MgCdPt2In2 (space group P-4m2, tetragonal); WC (remark: doubtful: it includes the strain energy of another functional's geometry); formation energy per atom -0.47 eV per atom
Cd2Zn3Te5 (space group I-4m2), +1.2% shear strain between [100] and [001]; r²SCAN (remark: without LO-TO splitting); ω_max(Γ) 189 1/cm
IrPt3 (space group P4/mmm); N12-SX; theoretical bandgap 0.00 eV
BaGaInS4 (space group P4/nbm), on the lattice of SrGaInS4; M06-2X; theoretical E_g (direct) 6.382 eV
Ti2Nb2N3 (space group I4/mmm, tetragonal); PBEsol; lowest optical phonon frequency at Γ (imaginary shown as negative) 150.2 1/cm; basal-plane resistivity due to electron-phonon scattering at 300 K 25.77 μΩ·cm; phonon-induced electrical resistivity in the c direction at 300 K 28.22 μΩ·cm; λ_ep 0.563; 300 K electron mean free path 4.286 nm
NiSiP (space group F-43m, cubic); r²SCAN+rVV10; theoretical bandgap 0.00 eV
RhAlI6 (space group C2, monoclinic); r²SCAN+D3(BJ); hole effective mass m_h* harmonically averaged over directions 1.423 m0
Ti3In2Al (space group P4/mmm, tetragonal); HSE06 (remark: without LO-TO splitting); ω_max(Γ) 317 1/cm
SnSi5 (space group P3m1), on the lattice of GeSi5; HSE06 (remark: doubtful); theoretical E_g (direct) 1.157 eV
CsCl-type VRu; WC; density of states within about 0.2 eV of the Fermi energy 1.589 states/eV per atom; ⟨v_F⟩ 3.069 10⁵ m/s
LiTiPtAl (space group F-43m, cubic); HSE06; electron effective mass m* 0.76 m0
LiHfPtTl (space group F-43m, cubic); GW (G0W0@HSE06); theoretical E_g (direct) 2.267 eV
Cd2OS (space group P3m1, trigonal), under 2 GPa; PBEsol (remark: without LO-TO splitting); ω_max(Γ) 424 1/cm
Cu4ZrS4 (space group I-42m, tetragonal); PBEsol; static dielectric constant ε_0 10.4
Mg3Zn4S5Se2 (space group R3m, rhombohedral); r²SCAN; theoretical bandgap 2.46 eV
Ge; PBEsol; V/N 22.9 Å³ per atom; vs measured: volume 22.64 Å³/atom (298 K, diffraction)
NbRh4Al5 (space group P4/mmm, tetragonal), in the NbNi4Al5 lattice; PBEsol; basal-plane resistivity due to electron-phonon scattering at 300 K 8.291 μΩ·cm; phonon-induced electrical resistivity in the c direction at 300 K 10.69 μΩ·cm; λ_ep 0.176; 300 K electron mean free path 24.32 nm
Mg3Hf3NiPd5 (space group Cmm2); SevenNet-l3i5 (machine-learned potential); polycrystalline shear modulus in the Voigt-Reuss-Hill approximation 21.03 GPa; VRH Young's modulus 58.14 GPa; highest phonon frequency at q = 0 for the cell used in the calculation 214.2 1/cm; mixing enthalpy with respect to P4/mmm MgHfPd2 and P4/mmm MgHfNi2 -11.49 meV atom⁻¹; Poisson's ratio from the Hill-averaged bulk and shear moduli 0.382; polycrystalline longitudinal sound velocity 3.438 km s⁻¹
ordered Cd0.5Hg0.5Se (space group Cm, monoclinic), under biaxial strain of -0.75% in the (001) plane; HSE06; theoretical bandgap 0.68 eV
Ga5AlN6 (space group Cmmm, orthorhombic), under biaxial strain of -1% in the (001) plane; HSE06; theoretical bandgap 2.01 eV
NaSrP (space group F-43m, cubic); PBEsol; lowest optical phonon frequency at Γ (imaginary shown as negative) 170.8 1/cm; average high-frequency dielectric constant 6.105; long-wavelength refractive index n_∞ averaged over polarisation directions 2.471; Δn (n_e − n_o) 0.000
Ti2TaCN2 (space group Imm2); r²SCAN+rVV10; density of states within about 0.2 eV of the Fermi energy 0.355 states/eV per atom; Drude plasma energy ħω_p averaged over directions 6.681 eV; (ρλ)_avg over directions 8.145 10⁻¹⁶ Ω m²
ZrNbMo2Ge2 (space group P4mm); PBEsol; ρ_0λ along c 19.53 10⁻¹⁶ Ω m²
Ca2AuO2Br (space group R-3m, rhombohedral); HSE06; theoretical E_g (direct) 4.128 eV